Calculated properties

Ga5AlP5Sb (space group Pmm2) | r2SCAN | unit-cell parameter a: 3.935 Å | cell parameter along the b axis: 3.939 Å | unit cell dimension c: 16.72 Å
Co₆ZrSi₆ (space group P6/mmm, #191) | PBEsol | unit-cell parameter a: 4.847 Å | unit cell dimension c: 7.479 Å | mass density: 6.692 g/cm³ | average nearest-neighbor distance: 2.351 Å | average nearest-neighbor distance around Co (CN = 10): 2.408 Å
FeN₂ (space group Pnnm, #58) | r2SCAN | unit-cell parameter a: 3.814 Å | cell parameter along the b axis: 4.601 Å | unit cell dimension c: 2.571 Å
Bi₂Rh₂Y (space group Pmmn, #59) | r2SCAN | unit-cell parameter a: 4.621 Å | cell parameter along the b axis: 4.806 Å | unit cell dimension c: 10.11 Å
In₂Au (space group Fm3̄m, #225) | r2SCAN | unit-cell parameter a: 6.575 Å; vs lab value: a = 6.52 Å (fluorite, 298 K)
α-PbO2-type MgF₂ | HSE06 | unit-cell parameter a: 4.599 Å | cell parameter along the b axis: 5.566 Å | unit cell dimension c: 5.055 Å
gamma-AlTi, Fe_{Al}, 12.5% Fe | r2SCAN (remark: doubtful: the cells may be in different spin or electronic states, so their differences needn't come from the stated change) | unit-cell parameter a: 2.814 Å | unit cell dimension c: 4.036 Å | ⟨d⟩ from the doped site to its 12 NNs: 2.794 Å | relative change in mean atomic volume: -0.497 %
RhScAs (space group P6̄2m, #189) | r2SCAN | unit-cell parameter a: 6.599 Å | unit cell dimension c: 3.897 Å | mass density: 7.551 g/cm³ | average nearest-neighbor distance: 2.611 Å | minimum nearest-neighbour distance: 2.530 Å
PbO (space group P6₃mc, #186) | r²SCAN+rVV10 | unit-cell parameter a: 3.982 Å | unit cell dimension c: 12.19 Å
RuMgCa₂O₆ (space group C2/m, #12), Sr_{Mg}, 1 in 4 | r2SCAN | unit-cell parameter a: 9.473 Å | cell parameter along the b axis: 5.519 Å | unit cell dimension c: 5.544 Å | ⟨d⟩ from the doped site to its 6 NNs: 2.328 Å | relative change in mean atomic volume: 5.365 %
defect pyrochlore NbKO₃, Cs_{K}, 1 in 8 | HSE06 | unit-cell parameter a: 10.59 Å | ⟨d⟩ from the doped site to its 6 NNs: 2.805 Å | relative change in mean atomic volume: 0.994 %
Fe₃Ru₃V₂ (space group R3m, #160), Cr_{V} (14-fold site), 1 in 8 | PBEsol (remark: doubtful) | unit-cell parameter a: 4.130 Å | unit cell dimension c: 20.26 Å | ⟨d⟩ from the doped site to its 14 NNs: 2.677 Å | relative change in mean atomic volume: -0.388 %
wurtzite AlN (space group P6₃mc, #186), Nb_{Al}, 1 in 24 | r2SCAN | unit-cell parameter a: 3.131 Å | unit cell dimension c: 4.976 Å | ⟨d⟩ from the doped site to its 4 NNs: 2.100 Å | relative change in mean atomic volume: 1.528 %
Cd₂La₂PSbO₂ (space group P4mm, #99), S_{O}, 1 in 8 | r2SCAN | unit-cell parameter a: 4.316 Å | unit cell dimension c: 9.528 Å | ⟨d⟩ from the doped site to its 4 NNs: 2.682 Å | relative change in mean atomic volume: 3.104 %
wolframite-type MoMgO₄, Sc_{Mg}, 1 in 4 | r2SCAN | unit-cell parameter a: 4.720 Å | cell parameter along the b axis: 5.678 Å | unit cell dimension c: 4.942 Å | ⟨d⟩ from the doped site to its 6 NNs: 2.113 Å | relative change in mean atomic volume: 1.628 %
CuPt₄ (space group C2/m, #12) | r2SCAN | unit-cell parameter a: 8.666 Å | cell parameter along the b axis: 3.892 Å | unit cell dimension c: 6.130 Å
AuTi₄C₂As (space group P6̄m2, #187) | r2SCAN | unit-cell parameter a: 3.133 Å | unit cell dimension c: 12.77 Å
Pt₂Si (space group I4/mmm, #139) | r2SCAN | unit-cell parameter a: 3.944 Å | unit cell dimension c: 5.959 Å; vs lab value: a = 3.948, c = 5.963 Å (diffraction)
TaMoS3Te (space group Pm) | r²SCAN+D3(BJ) | unit-cell parameter a: 5.776 Å | cell parameter along the b axis: 3.285 Å | unit cell dimension c: 13.14 Å
ScZrTe (space group P4/nmm), In substituting for Sc, 1 in 8 | r2SCAN | unit-cell parameter a: 4.189 Å | unit cell dimension c: 7.985 Å | ⟨d⟩ from the doped site to its 5 NNs: 3.141 Å | relative change in mean atomic volume: 2.587 %
Al₆Cu₂AgPt (space group Cm, #8) | PBEsol | unit-cell parameter a: 7.279 Å | cell parameter along the b axis: 4.222 Å | unit cell dimension c: 10.18 Å | mass density: 6.284 g/cm³ | average nearest-neighbor distance: 2.476 Å | average nearest-neighbor distance around Ag (CN = 11): 2.749 Å
PtZr₂Si₂ (space group C2/m, #12), Ti_{Zr}, 1 in 14 | r2SCAN | unit-cell parameter a: 6.583 Å | cell parameter along the b axis: 8.231 Å | unit cell dimension c: 3.792 Å | ⟨d⟩ from the doped site to its 15 NNs: 3.065 Å | relative change in mean atomic volume: -0.743 %
La₈As₃PSe₄ (space group R3̄m, #166), Sr_{La} (next to 2 As, 1 P and 3 Se), 1 in 16 | r2SCAN | unit-cell parameter a: 8.680 Å | unit cell dimension c: 21.38 Å | ⟨d⟩ from the doped site to its 6 NNs: 3.112 Å | relative change in mean atomic volume: 0.441 %
CoTi (space group Pm3̄m, #221), W_{Co}, 1 in 16 | PBEsol | unit-cell parameter a: 2.954 Å | ⟨d⟩ from the doped site to its 8 NNs: 2.593 Å | relative change in mean atomic volume: 1.375 %